First-principles data

| compound | space group | case | method | remark | result | experiment |
|---|---|---|---|---|---|---|
| Nb2Co4AlGa | P4/mmm | 1 + 1 superlattice | PBEsol | - | volume 13 Å^3/atom | - |
| Li2Cd2Ag | P4/m | 1 + 1 superlattice | PET-MAD-S 1.6 (machine-learned potential) | - | Hill shear modulus 15.20 GPa; isotropic Young's modulus in the Voigt–Reuss–Hill (VRH) scheme 40.64 GPa; VRH Poisson's ratio 0.337; v_L (polycrystal) 3.082 km s⁻¹; polycrystalline transverse sound velocity 1.528 km s⁻¹; Debye characteristic temperature from elastic data 196.0 K | - |
| Ca2Ni3CuSiGe | P3m1 | SL with (m, n) = (1, 1) | r2SCAN | - | volume 17 Å^3/atom | - |
| chalcopyrite MgSiP2 | I-42d | - | SCAN+rVV10 | - | harmonic mean of the directional hole effective masses 0.371 m_e | - |
| Sn2ZnCdTe4 | P3m1 | 1 + 1 superlattice | LDA | - | E_form -0.2 eV/atom | - |
| B2 IrAl | Pm-3m | - | HSE06 | - | E_form -1.2 eV/atom | formation enthalpy -185 kJ/mol (give or take 0.018, by direct synthesis calorimetry) |
| In8TeSeS2 | Pmm2 | 1 + 1 superlattice | HSE06 | - | volume 27 Å^3/atom | - |
| NiAuSn4 | P4/mmm | - | LDA | doubtful: it includes the strain energy of another functional's geometry | E_form -0.2 eV/atom | - |
| YSiGe | I-4m2 | 1 + 1 superlattice | LDA | - | DOS within ~0.4 eV of E_F 0.381 states/eV per atom | - |
| HfZrCS | P-6m2 | - | LDA | - | DOS within ~0.4 eV of E_F 0.226 states/eV per atom | - |
| MnFeCo2Si2 | P21/c | 2 + 2 superlattice | HSE06 | doubtful: the cell isn't fully relaxed | calculated energy gap 0.0 eV | - |
| Nb2V2Pt | P2/c | SL with (m, n) = (2, 2) | PET-MAD-S 1.6 (machine-learned potential) | - | bulk modulus K 170 GPa | - |